Calculated properties

Within mBJ, PbTi2SnO6 in P4/mmm is found to have a hole effective mass (harmonic mean over directions) of 0.504 m₀. GeO7SiY2 in No. 8 (-1% uniaxial strain parallel to [010]) was studied in HSEsol, where its calculated minimum vertical band gap equals 6.175 eV. Within PBEsol, PdSe (palladium monoselenide) in No. 84 (-3.6% uniaxial strain parallel to [110]) is found to have an atomic volume of 19.3 Å³/atom. In the lab, unstrained PdSe (P42/mbc) shows a volume of 19.50 Å³/atom (153 K, diffraction). Within PBE, S4VZr in No. 187 is found to have a total magnetic moment per atom of 0.13 μ_B/atom. Within PBE+D3(BJ), AsB4Ga2N5 in No. 156 (0.5 GPa) is found to have an a-axis length of 2.582 Å, a lattice parameter c of 22.15 Å, a density ρ of 4.256 g/cm³, a mean nearest-neighbor separation of 1.719 Å, a shortest bond length from B to its first coordination sphere of 1.490 Å and a first-shell B bond distance (max.) of 1.573 Å. Hg2IP in No. 156 (lattice fixed to that of Cd2PI) was studied in PBE+D3(BJ), where its electronic DOS in a window of about ±0.2 eV centered on the Fermi energy equals 0.063 states/eV per atom. Within optB88-vdW, AlB2-type HfB2 in P6/mmm (+1.6% uniaxial strain along [0001], other dimensions held) is found to have a lowest q = 0 optical phonon frequency ν_opt (minus sign if imaginary) of 416.1 cm^-1. GaLuN3Sc in No. 107 was studied in PET-OMAD-S (machine-learned potential), where its lowest q = 0 optical phonon frequency ν_opt (minus sign if imaginary) equals -69.10 cm^-1. Within PBEsol, rutile ferrous fluoride ((001) in-plane biaxial strain of +2%, no out-of-plane cell relaxation) is found to have a total magnetic moment per atom of 0.00 μ_B/atom. As measured, FeF2 (amorphous) has a saturation moment per atom of 1.3 μB (film, approximate; saturated at high field, below 21 K, magnetization). Within PBEsol, LuO3Y in No. 164 (+1% biaxial strain parallel to (0001)) is found to have an a-axis length of 3.620 Å, a lattice parameter c of 11.29 Å, a density ρ of 8.085 g/cm³, a mean nearest-neighbor separation of 2.239 Å, a shortest bond length from Lu to its first coordination sphere of 2.160 Å and a first-shell Lu bond distance (max.) of 2.498 Å. Within PBE, Cu5In3 in No. 187 is found to have an electronic DOS in a window of about ±0.2 eV centered on the Fermi energy of 0.241 states/eV per atom. Within rev-vdW-DF2, AlN3P2 in No. 12 ((001) in-plane biaxial strain of +1%, no out-of-plane cell relaxation) is found to have an electronic DOS in a window of about ±0.4 eV centered on the Fermi energy of 0.150 states/eV per atom, a ΔE vs. the undeformed cell of 0.860 meV per atom and an avg. in-plane stress (+ = tension) of 1.503 GPa. Within PBEsol, Ag3Co in No. 25 (-3% uniaxial strain parallel to [100]) (remark: doubtful) is found to have an average band velocity magnitude at E_F of 2.811 10⁵ m/s. Within EAM (force field), Al2Cu in No. 12 (-0.5% biaxial strain parallel to (001)) is found to have an atomic volume of 13.4 Å³/atom. In the lab, unstrained Al2Cu (I4/mcm) shows a volume of 14.96 Å³/atom (diffraction). Within r2SCAN+rVV10, Ba2O6TiZr in No. 123 (+3% uniaxial strain parallel to [001]) is found to have a calculated minimum vertical band gap of 2.379 eV. Within PBE, AlGaO3 in R32 is found to have an E_f of -2.36 eV/atom. K5AgTe3 in P-62m (at 2 GPa) was studied in r2SCANh, where its calculated energy band gap equals 2.01 eV. Within r2SCAN+rVV10, CdMgO4Pb2 in No. 107 (+0.8% biaxial strain parallel to (001)) is found to have a lattice strain perpendicular to the (001) planes of -0.929 %. A free-standing 2D crystal of LiSbSe2 (under an in-plane biaxial strain of -1%) was studied in HSE06+D3(BJ) (remark: doubtful: the step to a band edge, which was taken from another method's bands, may not hold here), where its work function equals 4.47 eV. CrKO8W2 in No. 12 was studied in PBE+U, where its highest spin moment of any atom equals 2.890 μB. Within WC, simple cubic germanium in No. 221 is found to have an electronic DOS in a window of about ±0.2 eV centered on the Fermi energy of 0.485 states/eV per atom, an average band velocity magnitude at E_F of 14.12 10⁵ m/s, an isotropic shear modulus μ (Hill approximation) of 22.80 GPa, a VRH Young's modulus of 61.95 GPa, an elastic tensor component C11 of 159.0 GPa and an elastic tensor component C12 of 29.76 GPa. As measured, Ge (Fd-3m) has a shear modulus of 54.8 GPa and a Young's modulus of 132 GPa. Ag2PbSnS4 in C2/m was studied in PET-OMat-S (machine-learned potential), where its isotropic shear modulus μ (Hill approximation) equals 17.11 GPa, its VRH Young's modulus equals 46.83 GPa, its ν (Hill average) equals 0.368, its polycrystalline longitudinal elastic wave velocity v_l equals 3.564 km/s, its S-wave velocity of the polycrystalline material equals 1.627 km/s and its Debye characteristic temperature from elastic data equals 196.3 K. Within PBEsol, Pb4S3Se in R-3m (-3% biaxial strain in the (0001) plane) is found to have an a-axis length of 4.079 Å, a lattice parameter c of 42.55 Å, a density ρ of 8.158 g/cm³, a mean nearest-neighbor separation of 2.938 Å, a shortest bond length from Se to its first coordination sphere of 3.008 Å and a first-shell Se bond distance (max.) of 3.008 Å. Within PBE+D2, WC-type molybdenum mononitride in No. 187 is found to have an atomic volume of 9.9 Å³/atom. Experimentally, MoN (P63mc) has a volume of 10.01 Å³/atom (diffraction).